Measurements on B2O3 (P3121) find a volume of 9.05 Å³/atom (diffraction). According to r2SCAN+rVV10, α-B2O3 [#152] has a volume per atom of 9 Å^3/atom.
At the vdW-DF-cx level, trigonal W2CrTe4Se2 [#156] (ferromagnetic) shows a net magnetic moment μ of 0.2 μB per atom.